We ran rev-vdW-DF2 on MoSeTe (P63mc) and found that its orientationally averaged effective hole mass (harmonic average) is 1.160 m_e.

When a neutral hafnium monovacancy (V_Hf) in a sheet of HfS2Se2Sn (36-atom supercell, referenced to the pure elements) is calculated with PBE (remark: doubtful: it includes the strain energy of another functional's geometry), the defect formation energy is 5.90 eV.

When a 2D slab of beta-indium(II) selenide (layer count 1) is calculated with optB86b-vdW (remark: doubtful: it includes the strain energy of another functional's geometry), the E_f is -0.41 eV/atom.

When a sulfur substitutional on iodine (S_I) in BiTeI (bismuth tellurium iodide) (P63mc) (1 of 8 replaced) is calculated with PBE+D3 (remark: doubtful: the moment doesn't fit the electron count, so bands are partly filled on this k-mesh), the total spin magnetic moment of the cell is 0.889 μ_B and the largest local magnetic moment (spin contribution) is 0.305 μ_B.

In the lab, BN (F-43m) shows a volume of 5.91 Å³/atom (diffraction). We ran vdW-DF2 on r-boron nitride (R3m) and found that its cell volume per atom is 9.6 Å3/atom.

When Hf2Al3 (Fdd2) is calculated with LDA (remark: doubtful: it includes the strain energy of another functional's geometry), the E_f is -0.43 eV/atom.

When a neutral Cu vacancy in ScCu2InO4 (P-3m1) (32-atom cell) is calculated with HSEsol (remark: doubtful), the total spin magnetic moment of the cell is 1 μ_B and the largest local magnetic moment (spin contribution) is 0.176 μ_B.

When an arsenic substitutional on phosphorus (As_P) in BaIr2P2 (I4/mmm) (dopant: As, 25%) is calculated with PBE, the density of states within about 0.4 eV of the Fermi energy is 0.438 states/eV per atom.

We ran PBE on Se substituting for As (site 3 of 3) in In3Al4P4As3 (Cm) (1 in 9) and found that its computed largest spacing between adjacent energy levels near the Fermi level is 0.573 eV and its computed energy separation between the highest filled and lowest empty states is 0.000 eV.

We ran PBE on a (110) thin film of AuMg (~9 Å thick, outermost Mg replaced by Zn) and found that its E_vac − E_F is 4.66 eV.

We ran LDA (VWN) on HfN (hafnium(III) nitride) (P63/mmc) and found that its density of states within about 0.2 eV of the Fermi energy is 0.273 states/eV per atom and its mean Fermi velocity ⟨v_F⟩ is 6.400 10⁵ m/s.

Measurements on the (110) surface of Cu (Fm-3m) find a work function of 4.48 eV (single crystal, (110) face, photoelectric yield). We ran rSCAN on the (110) surface of Cu (Fm-3m) (7.6 Å film) and found that its E_vac − E_F is 4.56 eV.

We ran WC on an antimony substitutional (Sb_Bi) in α-elemental bismuth (dopant: Sb, 12.5%) (remark: doubtful) and found that its density of states within about 0.4 eV of the Fermi energy is 0.216 states/eV per atom.

We ran WC on Al3As2P (Imm2) and found that its cell volume per atom is 22.4 Å3/atom.

When the (001) facet of Co2Ge3Hf3 (Cmcm) (film thickness 6.6 Å) is calculated with r²SCAN (remark: doubtful: it includes the strain energy of another functional's geometry), the surface energy is 1.81 J m-2.

When HfO4W (P-1) is calculated with vdW-DF-cx, the density of states within about 0.4 eV of the Fermi energy is 0.471 states/eV per atom.